{"compound": "Sc2ZnO4", "space_group": "Fd-3m", "method": "DFT (PBEsol)", "remark": "without LO-TO splitting", "highest zone-center phonon frequency [cm⁻¹]": 620}
{"compound": "Sc2SnSe", "space_group": "R-3m", "system": "on the lattice of Sc2GeSe", "method": "DFT-LDA", "remark": "without LO-TO splitting", "highest zone-center phonon frequency [cm⁻¹]": 300}
{"compound": "InB3N4", "space_group": "P-43m", "method": "PET-OMat-S (machine-learned potential)", "remark": "without LO-TO splitting", "highest zone-center phonon frequency [cm⁻¹]": 952}
{"compound": "GeSb3", "space_group": "R-3m", "method": "DFT (r2SCAN)", "remark": "without LO-TO splitting", "highest zone-center phonon frequency [cm⁻¹]": 166}
{"compound": "Ga2Te5", "space_group": "I4/m", "system": "+2.25% uniaxial strain along [100]", "method": "hybrid DFT (HSE06)", "remark": "without LO-TO splitting", "highest zone-center phonon frequency [cm⁻¹]": 237}
{"compound": "Sr2Sc2O5", "space_group": "P4/mmm", "method": "r2SCAN+D3(BJ)", "remark": "without LO-TO splitting", "highest zone-center phonon frequency [cm⁻¹]": 789}
{"compound": "Mg2CdZn2S5", "space_group": "I-4m2", "system": "+3% biaxial strain in the (001) plane", "method": "DFT (PBEsol)", "remark": "without LO-TO splitting", "highest zone-center phonon frequency [cm⁻¹]": 386}
{"compound": "Al2In2AsP3", "space_group": "P3m1", "method": "PET-OMAD-S (machine-learned potential)", "remark": "without LO-TO splitting", "highest zone-center phonon frequency [cm⁻¹]": 424}
{"compound": "LaPbSbO6", "space_group": "P312", "system": "at 20 GPa", "method": "BLYP", "remark": "without LO-TO splitting", "highest zone-center phonon frequency [cm⁻¹]": 694}
{"compound": "SnCeO4", "space_group": "P4/mmm", "system": "(001) biaxial strain, ε = -3%", "method": "DFT (r2SCAN)", "remark": "without LO-TO splitting", "highest zone-center phonon frequency [cm⁻¹]": 638}
{"compound": "CaLi2GeSe2S2", "space_group": "Fmm2", "method": "hybrid DFT (HSE06)", "remark": "without LO-TO splitting", "highest zone-center phonon frequency [cm⁻¹]": 404}
{"compound": "Sr3GeO", "space_group": "Pm-3m", "system": "same cell size and shape as Ca3GeO", "method": "SevenNet-0 (machine-learned potential)", "remark": "without LO-TO splitting", "highest zone-center phonon frequency [cm⁻¹]": 342}
{"compound": "stannite-type CZTS", "system": "+1.5% uniaxial deformation along [100]", "method": "DFT (PBEsol)", "remark": "without LO-TO splitting", "highest zone-center phonon frequency [cm⁻¹]": 341, "experiment": "unstrained Cu2ZnSnS4 (I-4): highest zone-centre phonon = 352 cm⁻¹ (single crystal, polarised Raman scattering)"}
{"compound": "Ba2TiMnSe6", "space_group": "P-3m1", "method": "DFT (r2SCAN)", "remark": "not the ground state; without LO-TO splitting", "highest zone-center phonon frequency [cm⁻¹]": 301}
{"compound": "Co3Si", "space_group": "P63/mmc", "method": "DFT (r2SCAN)", "remark": "without LO-TO splitting", "highest zone-center phonon frequency [cm⁻¹]": 373}
{"compound": "GaBiAg2S4", "space_group": "I-4", "method": "DFT (r2SCAN)", "remark": "without LO-TO splitting", "highest zone-center phonon frequency [cm⁻¹]": 330}